Compound & Space group & System & experimental value & Theory & Result \\
\hline
Rh$_{3}$CaSi$_{2}$ & Imma & NSP calculation & - & DFT (r2SCAN) & shear modulus G 89 GPa; Young's modulus of elasticity 227 GPa \\
Sr2Cu3O4I2 & I4/mmm & - & - & r2SCAN+rVV10 & max. atomic moment 0.67 μ_B \\
Cs$_{3}$I$_{3}$O$_{7}$ & P1 & - & - & r2SCAN+rVV10 & volumetric mass density 5.06 g cm⁻³; energy of cohesion 3.13 eV per atom \\
AuEuSi & P-6m2 & - & - & DFT (r2SCAN) & shear modulus G 33 GPa; Young's modulus of elasticity 86 GPa \\
FeCuSe$_{2}$ & P-42m & - & - & DFT (r2SCAN) & current spin polarization along the optimal direction 0.0 %; largest altermagnetic band splitting 0.00 eV; mean altermagnetic spin-splitting energy ⟨ΔE⟩ 0.000 eV; energy gain of the most stable altermagnetic configuration over the lowest non-altermagnetic one -27.2 meV per magnetic atom \\
Re$_{3}$B & Cmcm & - & - & DFT (r2SCAN) & heat of formation -0.23 eV per atom \\
Rb3Ca2F7 & I4/mmm & - & - & DFT (r2SCAN) & net spin moment 0.00 Bohr magnetons per atom \\
HfRb$_{2}$Se$_{3}$ & Cmc2$_{1}$ & - & - & DFT (PBE) & volumetric mass density 4.54 g cm⁻³; formation energy with respect to competing phases -154 meV atom⁻¹; energy of cohesion 3.99 eV per atom \\
MgLiN & P4$_{2}$/mmc & start: r²SCAN & MgLiN (alloy, Fm-3m): band gap = 3.2 eV (photoacoustic spectroscopy) & G0W0@r2SCAN & minimum over k of E$_{c}$(k) − E$_{v}$(k) in r2SCAN-based G0W0 4.19 eV; difference between the direct and fundamental band gaps (G0W0 from r2SCAN) 0.02 eV \\
GeF$_{2}$ & Pnma & - & - & hybrid DFT (HSE06) & theoretical band gap 5.70 eV \\
PtLuGe & Pnma & - & - & DFT (r2SCAN) & volumetric mass density 13.24 g cm⁻³; formation energy with respect to competing phases -81 meV atom⁻¹; energy of cohesion 5.81 eV per atom; electronic density of states at the Fermi level N(E$_{F}$) 0.34 per eV per atom \\
PtKAs & P6$_{3}$/m & - & - & DFT (r2SCAN) & theoretical band gap 0.00 eV \\
Te$_{2}$Cl & C2/m & - & Te2Cl (Pnma): density = 5.08 g/cm³ (single crystal, X-ray) & r2SCAN+D4 & volumetric mass density 5.00 g cm⁻³; formation energy with respect to competing phases 43 meV atom⁻¹ \\
Pb2OI2 & C2/m & - & - & r2SCAN+rVV10 & heat of formation -0.99 eV per atom \\
MoBS3 & P-3m1 & - & - & hybrid DFT (HSE06) & theoretical direct band gap 2.33 eV \\
SnBa (0 1 0) & Cmcm & - & - & DFT (PBE) & electron work function 1.92 eV \\
Sn$_{3}$PdRb & P6$_{3}$/mmc & - & - & r2SCAN+rVV10 & V/N 26.5 Å3/atom \\
InPS$_{4}$ & I-4 & - & - & DFT (PBE) & net spin moment 0.00 Bohr magnetons per atom \\
FeCrB$_{2}$ & I4$_{1}$md & - & - & DFT (r2SCAN) & heat of formation -0.33 eV per atom \\
dolomite-type SrSnB$_{2}$O$_{6}$ & - & - & - & hybrid DFT (HSE06) & theoretical band gap 5.77 eV \\
TiGaCu$_{3}$Se$_{4}$ & P-43m & - & - & DFT (r2SCAN) & heat of formation -0.52 eV per atom \\
YBa$_{2}$Li$_{2}$N$_{3}$ & P3m1 & - & - & rev-vdW-DF2 & V/N 18.1 Å3/atom \\
Li4SnS4 & I41/amd & - & Li4SnS4 (orthorhombic, Pnma): band gap = 3.54 eV & hybrid DFT (HSE06) & theoretical direct band gap 2.60 eV \\
SnTe$_{2}$S$_{6}$ & Pa-3 & - & - & r2SCAN+rVV10 & V/N 27.9 Å3/atom \\
Ni$_{3}$Cu$_{2}$Na$_{5}$O$_{10}$ & P-1 & - & - & r2SCAN+U & theoretical band gap 0.57 eV \\
cubic perovskite MoBaO$_{3}$ & Pm-3m & - & shear modulus = 94 GPa (cubic perovskite) & DFT (r2SCAN) & shear modulus G 96 GPa; Young's modulus of elasticity 245 GPa \\
VCu$_{4}$SCl$_{6}$ & F-43m & - & - & r2SCAN+U & V/N 23.1 Å3/atom \\
Na2Ag3O4 & C2/m & - & - & DFT (r2SCAN) & max. atomic moment 0.19 μ_B; net magnetization 0.00 T; modulus of the electron spin polarization P(E$_{F}$) 0.0 %; energy gain of the FM state over the most stable alternative spin configuration -2.6 meV per magnetic atom \\
ReCl$_{5}$ & C2/c & - & - & r2SCAN+rVV10 & max. atomic moment 1.09 μ_B; net magnetization 0.00 T; energy gain of the FM state over the most stable alternative spin configuration -3 meV per magnetic atom \\
TlFeSe$_{2}$O$_{8}$ & P-3m1 & - & - & DFT (r2SCAN) & max. atomic moment 3.94 μ_B; net magnetization 0.00 T; energy gain of the FM state over the most stable alternative spin configuration -14.5 meV per magnetic atom \\
Al$_{10}$Ba$_{7}$ & R-3m & - & - & DFT (r2SCAN) & volumetric mass density 3.91 g cm⁻³; energy of cohesion 3.25 eV per atom \\
PdTiGe & F-43m & - & PdTiGe (P-62m): volume = 15.52 Å³/atom (293 K, diffraction) & DFT (r2SCAN) & V/N 17.3 Å3/atom \\